Simulation summary

Task: estimate the rev-vdW-DF2 result for Ag₂HfMoF₁₂ in Cmmm (at 1.5 GPa).
Answer: lattice constant a 7.169 Å, mean distance to the nearest neighbour 1.968 Å, shortest distance from Ag to its first shell of neighbours 2.253 Å and longest distance from Ag to its first shell of neighbours 2.253 Å

Q: What does PBEsol give for LaYS3 in P3m1?
A: The volume is 24.0 Å³ per atom.

Task: estimate the PBE result for defect chalcopyrite zinc indium selenide.
Answer: energy of formation -0.60 eV per atom

Q: What does PET-OMAD-S (machine-learned potential) give for MgPb₂S₃ in Pmn2₁ (remark: without LO-TO splitting)?
A: The top optical phonon is 351 cm⁻¹.

Q: What does MACE-MPA-0 (machine-learned potential) give for MnFe₂CoPt₈ in Pmm2?
A: The lowest optical phonon at the zone centre (negative if imaginary) is 64.56 cm⁻¹.

Q: What does PBE give for Heusler AuCuZn₂ in Fm-3m (+2% uniaxial strain along [111])?
A: The lattice constant a is 6.176 Å, the density is 11.04 g/cm³, the mean distance to the nearest neighbour is 2.654 Å, the shortest distance from Au to its first shell of neighbours is 2.666 Å and the longest distance from Au to its first shell of neighbours is 2.699 Å.
In experiments on unstrained AuCuZn2 (Fm-3m), a = 6.11 Å (diffraction).

Q: What does HSE06 give for ScAlCO in R-3m?
A: The calculated band gap is 1.19 eV.

Task: estimate the LDA result for ordered Sn₀.₂₅Si₀.₇₅O₂ in C2/m.
Answer: volume 8.7 Å³ per atom

Task: estimate the PET-MAD-S 1.6 (machine-learned potential) result for Rb₃Ca₂Cl₇ in I4/mmm (-1% biaxial strain in the (110) plane).
Answer: volume 32.0 Å³ per atom

Task: estimate the PBEsol result for LiBGeO₄ in I-4.
Answer: lowest optical phonon at the zone centre (negative if imaginary) 230.4 cm⁻¹, mean electronic relative permittivity 3.068, long-wavelength refractive index (mean over directions) 1.752 and birefringence (extraordinary less ordinary index) 0.015
Experimentally, it has a refractive index of 1.6914 (at 589 nm, greatest principal value).

Q: What does PBE give for Mg₂ZnO₃ in P-3m1 (-3.6% uniaxial strain along [0001])?
A: The energy relative to the unstrained cell is 11.47 meV/atom and the uniaxial stress, positive in tension is -10.08 GPa.

Task: estimate the PBEsol result for Pt₄AlTlP₃I₃ in P3m1 (-1.5% uniaxial strain along [0001]).
Answer: calculated band gap 0.00 eV

Q: What does SevenNet-l3i5 (machine-learned potential) give for cubic cadmium(II) sulfide in F-43m (-3% biaxial strain in the (111) plane)?
A: The volume is 25.3 Å³ per atom.
Measurements on unstrained CdS (F-43m) find a volume of 24.81 Å³/atom (diffraction).

Q: What does r²SCAN give for TaNbO₅ in Pmm2 (+1.12% shear strain between [100] and [001])?
A: The energy relative to the unstrained cell is 0.327 meV/atom and the shear stress is 0.670 GPa.

Task: estimate the LDA result for SnReSe4 in P-3m1.
Answer: density of states within about 0.2 eV of the Fermi level 0.547 states/eV per atom, spin polarisation near the Fermi level 33.97 % and largest spin moment on one atom 0.670 μB

Task: estimate the PBEsol result for Co₆FeNi₇ in P4/mmm.
Answer: net moment 1.27 μB per atom

Q: What does PET-OMat-S (machine-learned potential) give for α-silicon nitride in P31c?
A: The volume is 10.7 Å³ per atom.
Experimentally, it has a volume of 10.49 Å³/atom (diffraction).

Task: estimate the r²SCAN result for MoSiC₂ in P3m1 (at 12 GPa).
Answer: density of states within about 0.2 eV of the Fermi level 0.413 states/eV per atom

Q: What does PBE0@PBE give for MgZn3O4 in P3m1 (+2.4% biaxial strain in the (11-20) plane, other dimensions held)?
A: The calculated smallest direct gap is 3.555 eV.
Measurements on Mg0.25Zn0.75O (alloy, wurtzite, P63mc) find a band gap of 3.8 eV (film, 300 K, optical absorption).

Q: What does PBEsol give for Na₄CdTl₃ in P-4m2?
A: The volume is 25.4 Å³ per atom.

Q: What does PBEsol give for TiSiC₂ in P3m1 (+1% uniaxial strain along [0001])?
A: The mean transverse strain is -0.283 %.

Task: estimate the PBE result for a nanosheet of WTe₂ (tungsten telluride).
Answer: ionization potential 4.69 eV

Task: estimate the SevenNet-0 (machine-learned potential) result for Ga₂BAs₃ in P3m1.
Answer: volume 19.9 Å³ per atom

Task: estimate the PBE+D3(BJ) result for BiSbTe3 in R3m (R3m order with 33% unlike pairs).
Answer: energy relative to the P21/m order 1.694 meV/atom